First-principles data

Q: What does r2SCAN+D3(BJ) give for the neutral S vacancy (site 1 of 2) in Pt3S2Se4 [P3m1] (36-atom simulation cell)?
A: The density of states within about 0.4 eV of the Fermi level is 0.205 states/eV per atom.

Q: What does RPBE give for a (110)-oriented film of SiO2 (silica) (slab thickness of about 9 Å)?
A: The calculated smallest direct gap is 3.427 eV.

Task: estimate the PET-OMat-S (machine-learned potential) result for Si3C [Pmn21].
Answer: volume 14.9 Å³ per atom

Q: What does r2SCAN meta-GGA give for a (100)-oriented t-hafnium oxide surface (thickness t = 7.2 Å)?
A: The ionization potential is 6.15 eV.

Task: estimate the r2SCAN meta-GGA result for B substituting for C (site 2 of 4) in Ta3NbC2 [P2/m] (25% B).
Answer: density of states within about 0.4 eV of the Fermi level 0.406 states/eV per atom

Q: What does DFT (PBEsol) give for alpha-Sn [Fd-3m] (remark: doubtful)?
A: The density of states within about 0.2 eV of the Fermi level is 0.072 states/eV per atom.

Task: estimate the PET-OMat-S (machine-learned potential) result for WGeSi [I4mm].
Answer: lowest optical phonon at the zone centre (negative if imaginary) 173.2 cm⁻¹

Q: What does DFT (PBE) give for a (001)-oriented film of AlPt (thickness ~10 Å, Si replacing the outermost Al atoms)?
A: The mean distance to the nearest neighbour is 2.535 Å, the height between the outermost atoms is 7.989 Å and the distance from a replaced site to the nearest atom of the rest of the film is 2.508 Å.

Task: estimate the LDA (VWN) result for rhombohedral germanium selenide [R3m].
Answer: calculated smallest direct gap 0.431 eV
Measurements on GeSe (orthorhombic layered, Pnma) find a smallest direct gap of 1.21 eV (300 K, photoreflectance).

Q: What does LAK give for SnTiPbBaO6 [Pm]?
A: The formation energy is -2.59 eV per atom.

Q: What does r2SCAN meta-GGA give for a (100)-oriented surface of costibite (cobalt antimony sulfide) (thickness t = 9.0 Å)?
A: The work function is 4.90 eV.

Task: estimate the PBE+D3 result for a (11-20)-oriented Ge5Si3C2 surface [R3m] (thickness t = 7.2 Å) (remark: doubtful: it includes the strain energy of another functional's geometry).
Answer: surface energy 0.80 J/m²